## SrMg4AgIn2 (R-3m, rhombohedral)
r²SCAN results
volume-specific absorption cross-section σ_abs/V of a small sphere in H₂O (400–700 nm): 9.1 μm²/μm³
volume-specific absorption cross-section σ_abs/V of a small sphere in H₂O (700–1350 nm): 3.2 μm²/μm³

## C11H14N4O2 (P1)
HSE results
computed smallest direct gap: 5.81 eV
bandgap calculated with spin–orbit coupling (SOC): 5.76 eV

## Y6MgZn5 (Immm)
r²SCAN results
ρλ figure of merit along the worst transport axis: 20.3 ×10⁻¹⁶ Ω m²

## AgCrS2 (R-3m, rhombohedral)
r²SCAN results
volume per atom: 19.6 A^3/atom
measured: AgCrS2 (R3m): volume = 18.11 Å³/atom (diffraction)

## Y3Pd2Ag3 (P-62m, hexagonal)
r²SCAN results
interband imaginary permittivity ε″ at 0.5 eV: 99
interband imaginary permittivity ε″ at 0.75 eV: 48
interband imaginary permittivity ε″ at 1 eV: 28
interband imaginary permittivity ε″ at 1.25 eV: 21
interband imaginary permittivity ε″ at 1.5 eV: 16
interband imaginary permittivity ε″ at 2 eV: 11

## InAl2Ge2 (P-3m1, trigonal)
r²SCAN results
computed band gap Eg: 0.00 eV

## HfZr2NbN (P4/mmm, tetragonal)
r²SCAN results
electric field gradient Vzz at Hf: -32.2 ×10²¹ V/m²
hafnium electric field gradient (EFG) asymmetry parameter: 0.00
Hf quadrupolar coupling constant CQ (absolute value): 2621 MHz
highest zero-field quadrupole resonance frequency of the Hf nuclei: 562 MHz
electric field gradient Vzz at Zr: -11.2 ×10²¹ V/m²
zirconium electric field gradient (EFG) asymmetry parameter: 0.00

## τ-Ta2Ni21B6
r²SCAN results
Fermi-level DOS including spin-orbit effects: 0.63 per eV per atom
atomization energy per atom with SOC: 5.43 eV atom⁻¹

## Mg5Ag (P-62m, hexagonal)
r²SCAN results
plasma frequency: 5.84 eV
r.m.s. Fermi speed: 10.0 ×10⁵ m/s
resistivity–mean free path product (ρλ): 15.2 ×10⁻¹⁶ Ω m²
minimum plasma frequency: 5.47 eV
plasma frequency along the direction where it is highest: 6.52 eV
ρλ product along the best axis: 12.8 ×10⁻¹⁶ Ω m²

## SrCaCuO2Br2 (I4mm, tetragonal)
HSE results
magnitude of the largest Cu magnetic moment within atomic spheres: 0.67 μB

## Ba7Pt(BO3)6 (R-3, rhombohedral)
r2SCAN shifted to the HSE06 gap results
direct optical absorption onset E_onset at 1 μm⁻¹: 4.31 eV
computed excess of the optical onset over the energy gap: 0.01 eV
direct optical absorption onset E_onset at 10 μm⁻¹: 4.35 eV
direct contribution to the absorption coefficient at 589 nm: 0.00 per μm
maximum theoretical PV efficiency for a 0.5-micrometer-thick absorber (direct absorption only): 0.0 %

## IrPt3 (P4/nmm, tetragonal)
r²SCAN results
Fermi-level DOS including spin-orbit effects: 1.35 per eV per atom
atomization energy per atom with SOC: 5.44 eV atom⁻¹

## Tl2CeAcS4 (P2/m)
r2SCAN+rVV10 results
electric field gradient Vzz at Ac: 15.4 ×10²¹ V/m²
actinium electric field gradient (EFG) asymmetry parameter: 0.34

## stannite-type Cu2CoSnSe4
HSE results
computed band gap Eg: 1.04 eV

## HfPtGa5 (P4/mmm)
r²SCAN results
average Hf Bader charge: 1.40 e
average Pt Bader charge: -1.38 e
average Ga Bader charge: 0.00 e

## Rb3Tm2Cu4Br13 (Pn-3, cubic)
r2SCAN+rVV10 results
remark: 4f levels left out
band-gap shift per unit pressure: 124 meV/GPa
computed band-gap deformation potential dE_g/d ln V: -3.28 eV
computed dE_g^dir/d ln V: -3.28 eV
bulk modulus of elasticity: 26.4 GPa

## Cs2TlMg2F7 (I4/mmm, tetragonal)
r²SCAN results
electric field gradient Vzz at Cs: 4.12 ×10²¹ V/m²
cesium electric field gradient (EFG) asymmetry parameter: 0.00
Cs quadrupolar coupling constant CQ (absolute value): 0.342 MHz
highest zero-field quadrupole resonance frequency of the Cs nuclei: 0.073 MHz
electric field gradient Vzz at Tl: -0.45 ×10²¹ V/m²
thallium electric field gradient (EFG) asymmetry parameter: 0.00

## Nb4GaC2As (P-6m2, hexagonal)
r²SCAN results
electric field gradient Vzz at Ga: -13.3 ×10²¹ V/m²
gallium electric field gradient (EFG) asymmetry parameter: 0.00
Ga quadrupolar coupling constant CQ (absolute value): 55.0 MHz
highest zero-field quadrupole resonance frequency of the Ga nuclei: 27.5 MHz
electric field gradient Vzz at C: 0.14 ×10²¹ V/m²
carbon electric field gradient (EFG) asymmetry parameter: 0.00

## Ca2MnIr4Si3 (P-4m2)
r²SCAN results
logarithmic derivative of the magnetic moment with respect to volume: 0.55
bulk modulus of elasticity: 159 GPa

## La2Zn4SnGe3 (P-4m2, tetragonal)
r²SCAN results
bandgap calculated with spin–orbit coupling (SOC): 0.00 eV

## ScCo2B2C (I4/mmm, tetragonal)
r²SCAN results
R at λ = 450 nm: 48 %
R at λ = 550 nm: 59 %
R at λ = 633 nm: 60 %
R at λ = 650 nm: 59 %

## Ag3BiTe4 (Pmn21, orthorhombic)
r2SCAN+rVV10 results
volume per atom: 33.2 A^3/atom

## ZrSnO3 (R-3, rhombohedral)
r2SCAN+rVV10 results
occupation n_4d per Zr atom: 1.8
centre of gravity of the occupied Zr 4d states with respect to the top of the valence band: -4.64 eV
occupation n_5s per Sn atom: 1.6
centre of gravity of the occupied Sn 5s states with respect to the top of the valence band: -4.51 eV
occupation n_5p per Sn atom: 1.1
centre of gravity of the occupied Sn 5p states with respect to the top of the valence band: -3.51 eV

## YZrAu6 (Pmm2)
r²SCAN results
interband imaginary permittivity ε″ at 3 eV: 11
interband imaginary permittivity ε″ at 5 eV: 9.8